Within GGA-PBE, AlB2-type TaB2 ([11-20], [1-100] shear strain component = +2.25%) (remark: without LO-TO splitting) is found to have a highest-frequency Γ mode without LO–TO splitting of 822 cm^-1.
Within GGA-PBEsol, VW (space group I41/amd) is found to have a mean atomic volume of 14.4 Å³ per atom.
SnS2 (space group Pa-3, #205) was studied in GGA-PBEsol, where its mean atomic volume equals 20.8 Å³ per atom.
Within GGA-PBEsol, AuPbO2 (space group P63/mmc) (+1.6% uniaxial strain along [0001], other dimensions held) is found to have a N(E) within ~0.2 eV of E_F of 0.372 states/eV per atom, an energy difference ΔE with respect to the unstrained lattice of 3.088 meV/atom and a longitudinal stress in uniaxial tension (+) or compression (−) of 3.271 GPa.
Within GGA-PBE, orthorhombic tridymite (SiO2) (space group C222_1, #20) (+1% biaxial strain parallel to (100)) is found to have a mean atomic volume of 16.1 Å³ per atom. Experiment gives unstrained SiO2 (C2221) a volume of 15.08 Å³/atom (diffraction).
TaSiCSn (space group Pmn21) was studied in GGA-PBEsol, where its mean atomic volume equals 15.3 Å³ per atom.
Re2CoSi (space group F-43m) was studied in WC, where its N(E) within ~0.2 eV of E_F equals 0.675 states/eV per atom, its mean magnitude of the group velocity on the Fermi surface equals 2.930 10⁵ m/s, its spin polarization ratio near the Fermi energy equals -18.08 % and its largest local magnetic moment (spin contribution) equals 1.420 μ_B.
Within vdW-DF-cx, CoPt3GeSi3 (space group Pm, #6) ((010) plane strained biaxially by +2%, remaining dimensions unchanged) is found to have a N(E) within ~0.2 eV of E_F of 0.306 states/eV per atom, an energy difference ΔE with respect to the unstrained lattice of 13.77 meV/atom and a mean in-plane stress σ_∥ (positive = tensile) of 7.288 GPa.